GGA-PBE run on KScZr2O6 [Amm2, No. 38] finished: volume = 14 Å³/atom
PBE+D3(BJ) run on WVS2Se2 [P-6m2] finished: magnetic moment = 0.1 μB/atom
PET-OMat-S (machine-learned potential) run on Mn3InO6 [R3] (remark: not the ground state) finished: lowest optical phonon at the zone centre (negative if imaginary) = -341.1 cm⁻¹
PET-OMAD-S (machine-learned potential) run on Pt2Mg3 [P63/mmc, No. 194] (remark: without LO-TO splitting) finished: highest zone-center phonon = 276 cm-1
r²SCAN run on TiWO5 [Pm, No. 6] finished: volume = 12 Å³/atom
GGA-PBE run on YAlTaNbO8 [P2, No. 3], +2% axial strain in the [010] direction finished: volume = 12 Å³/atom
PBE+D3(BJ) run on ordered In0.25Ga0.75Se0.5S0.5 [P3m1, No. 156], pressure: 4 GPa finished: lattice constant a = 3.670 Å, lattice constant c = 15.18 Å, density = 5.123 g/cm³, mean distance to the nearest neighbour = 2.427 Å, shortest distance from Se to its first shell of neighbours = 2.437 Å, longest distance from Se to its first shell of neighbours = 2.440 Å
GFN1-xTB (tight binding) run on WMoSe4 [C2/m], -4.5% uniaxial strain along [010] finished: hole mass (harmonic mean over directions) = 0.591 m_e, energy relative to the unstrained cell = 20.96 meV/atom, uniaxial stress, positive in tension = -8.225 GPa
GGA-PBE run on NaLaVO4 [I4mm] finished: density of states within about 0.2 eV of the Fermi level = 0.503 states/eV per atom, spin polarisation near the Fermi level = 86.88 %, largest spin moment on one atom = 0.704 μB
PET-OMat-S+D3(BJ) (machine-learned potential) run on PbZrO3 [Pnma, No. 62], +1% axial strain in the [010] direction finished: energy relative to the unstrained cell = 0.700 meV/atom, uniaxial stress, positive in tension = 1.580 GPa
GGA-PBEsol run on ordered InP0.25As0.75 [Amm2, No. 38] finished: lowest optical phonon at the zone centre (negative if imaginary) = 42.15 cm⁻¹
GGA-PBE run on V2Mn12P7 [P-6, No. 174] finished: magnetic moment = 0.7 μB/atom
GGA-PBE run on ordered Ba0.5Ca0.5O [P4/mmm, No. 123] finished: formation energy = -2.5 eV/atom
HSE run on Ca2MgWO6 [Fm-3m] finished: calculated band gap = 4.1 eV
SevenNet-l3i5 (machine-learned potential) run on Pb2SiGe3 [P3m1] (remark: without LO-TO splitting) finished: highest zone-center phonon = 318 cm-1
SevenNet-0 (machine-learned potential) run on BaSr2Zr3O9 [P-3m1, No. 164] finished: formation energy = -3.2 eV/atom
GGA-PBEsol run on Zr2Ni2ZnGe [Amm2, No. 38], +2% [010] uniaxial strain, lateral dimensions fixed finished: density of states within about 0.4 eV of the Fermi level = 1.038 states/eV per atom, largest spin moment on one atom = 0.001 μB
GGA-PBEsol run on CaMg2Sb2 [P-3m1, No. 164], -1.2% equibiaxial strain in (10-10) finished: lowest optical phonon at the zone centre (negative if imaginary) = 79.45 cm⁻¹
GGA-PBE run on W6Mn6C [Fd-3m, No. 227] finished: formation energy = -0.1 eV/atom
PET-OMat-S (machine-learned potential) run on WMo2N3 [P63/mmc, No. 194], -0.8% equibiaxial strain in (0001) finished: volume = 10 Å³/atom
PBE0 run on ordered Cd0.5Mg0.5S0.5Se0.5 [P3m1, No. 156] finished: calculated smallest direct gap = 3.135 eV
WC run on CuBiNF [R3m] finished: calculated band gap = 0.0 eV
WC run on CoNi3Ge2Si2 [P4mm, No. 99] finished: density of states within about 0.2 eV of the Fermi level = 0.221 states/eV per atom
GGA-PBEsol run on TiSn3S4Se4 [C2/m, No. 12], +3% equibiaxial strain in (010) finished: volume = 25 Å³/atom
GGA-PBE run on CsRbFCl [P4mm], +1.5% uniaxial strain along [110] finished: mean transverse strain = -0.384 %
PBE+D4 run on Cs2Rb2Cl3Br [P4mm], +0.8% biaxial strain in the (100) plane finished: energy relative to the unstrained cell = 0.434 meV/atom, mean in-plane stress, positive in tension = 0.235 GPa
GGA-PBEsol run on WGeSi [Cm, No. 8] finished: formation energy = -0.2 eV/atom
rSCAN run on 3C-Ag, pressure: 6 GPa finished: volume = 16 Å³/atom [measured: Ag (Fm-3m) at ambient pressure: volume 16.87 Å³/atom (diffraction)]
r²SCAN run on tetragonal BaTiO3 (remark: doubtful) finished: lattice constant c = 4.083 Å, shortest distance from O to its first shell of neighbours = 1.845 Å, longest distance from O to its first shell of neighbours = 2.238 Å [measured: a = 3.994, c = 4.022 Å (tetragonal, polycrystal, X-ray diffraction)]
optB88-vdW run on W3NbS4Se4 [P3m1, No. 156] (remark: doubtful) finished: density of states within about 0.4 eV of the Fermi level = 0.208 states/eV per atom
GGA-PBE run on ZrVN2 [Pmmn, No. 59] finished: density of states within about 0.2 eV of the Fermi level = 0.523 states/eV per atom
PET-OMAD-S+D3(BJ) (machine-learned potential) run on α-CsPbCl3 finished: shear modulus (Hill average) = 9.91 GPa, Young's modulus (Hill average) = 26.37 GPa, elastic constant C11 = 64.88 GPa, elastic constant C12 = 6.26 GPa, elastic constant C44 = 3.80 GPa, Poisson's ratio (Hill average) = 0.330 [measured: shear modulus 5.67 GPa (cubic perovskite, single crystal, 323 K, isotropic Hill average from single-crystal elastic constants, ultrasonic pulse), C44 5.04 GPa (by ultrasound), Poisson's ratio 0.373 (cubic perovskite, single crystal, 323 K, isotropic Hill average from single-crystal elastic constants, ultrasonic pulse)]